Computed values

- Rh2HfMg [Fm-3m]: DFT-r2SCAN V/N 15.8 Å³/atom
- Al2Zn2Sr [I4/mmm]: DFT-r2SCAN V/N 20.3 Å³/atom
- Y3Ag2Hg3 [P-62m]: DFT (LDA) V/N 22.3 Å³/atom
- MoHg2O4 [P2/c]: r2SCAN+rVV10 V/N 18.6 Å³/atom
- Zn2Au2Sr3P4 [P-3m1]: r2SCAN+rVV10 V/N 21.9 Å³/atom
- Cs2AlH5 [I4mm]: DFT-r2SCAN V/N 20.8 Å³/atom
- TaNbSn [Fdd2]: DFT-r2SCAN V/N 19.1 Å³/atom
- BaCsAs [F-43m]: r2SCAN+rVV10 V/N 43.7 Å³/atom
- GaFe2Lu2 [Immm]: DFT-r2SCAN V/N 18.3 Å³/atom
- Na4O5N2 [Fmmm]: r2SCAN+rVV10 V/N 13.5 Å³/atom
- CaIn4I2Br4 [P4/mnc]: r2SCAN+rVV10 V/N 33.5 Å³/atom
- InGe2As3Te [Cm]: r2SCAN+rVV10 V/N 26.5 Å³/atom
- SnIn6Ca [Fm-3m]: DFT-r2SCAN V/N 26.4 Å³/atom
- AlMgGe [P4/nmm]: DFT-r2SCAN V/N 18.5 Å³/atom
- Bi4Ba3KO12 [R-3m]: DFT-r2SCAN V/N 16.2 Å³/atom
- BaTeO3 [R3m]: DFT-r2SCAN V/N 17.6 Å³/atom; vs experiment: BaTeO3 (P21/m): volume 18.76 Å³/atom (diffraction)
- Ba2Na2O [Ibam]: DFT-r2SCAN V/N 44.4 Å³/atom
- Bi3LaO4Cl4 [Amm2]: DFT-HSE06 V/N 19.4 Å³/atom
- FeRbCs2F6 [Fm-3m]: r2SCAN+U V/N 19.7 Å³/atom
- K2CsP11 [C2]: r2SCAN+rVV10 V/N 29.3 Å³/atom
- Ra2LaTaO6 [C2/m]: DFT-r2SCAN V/N 16.8 Å³/atom
- VLi2O2N [Imm2]: r2SCAN+rVV10 V/N 10.6 Å³/atom
- L12 Ni3Mn [Pm-3m]: DFT-r2SCAN V/N 11.2 Å³/atom; vs experiment: volume 11.60 Å³/atom (diffraction)
- KI3Br3 [P1]: r2SCAN+rVV10 V/N 37.9 Å³/atom